Simulation summary

formula & space group & functional & remark & V/N [A^3/atom] & measured \\
\hline
In2PSb & C2 & DFT-HSE06 & - & 30 & - \\
Ti3FeCoZn & I4/mmm & DFT-PBEsol & - & 13 & - \\
Ag2HgBr4 & I-4 & PBEsol0 & - & 31 & - \\
Zr4N4At3I & Fmm2 & PET-MAD-S 1.6+D3(BJ) (machine-learned potential) & - & 25 & - \\
ordered Hf0.8Zr0.2S0.2Te1.8 & Cm & rVV10 & - & 31 & - \\
Cu2GeSe3 & Cmc21 & MACE-MPA-0 (machine-learned potential) & - & 22 & Cu2GeSe3 (Cc): volume 21.48 Å³/atom (293 K, diffraction) \\
Ta10Nb & C2/m & DFT-r2SCAN & - & 18 & - \\
RbKC2O2 & Cmcm & DFT-r2SCAN & - & 17 & - \\
Cu2Ru3O8 & C2/m & MACE-MPA-0 (machine-learned potential) & doubtful: it relaxed to a cell whose proportions differ from the given one's by over 8% & 11 & - \\
Mn2PtNi9 & Cmmm & DFT-PBEsol & - & 11 & - \\
CuGa2PSe2 & I-4m2 & DFT-HSE06 & - & 22 & - \\
Sc3C & R-3m & MACE-MPA-0 (machine-learned potential) & - & 20 & - \\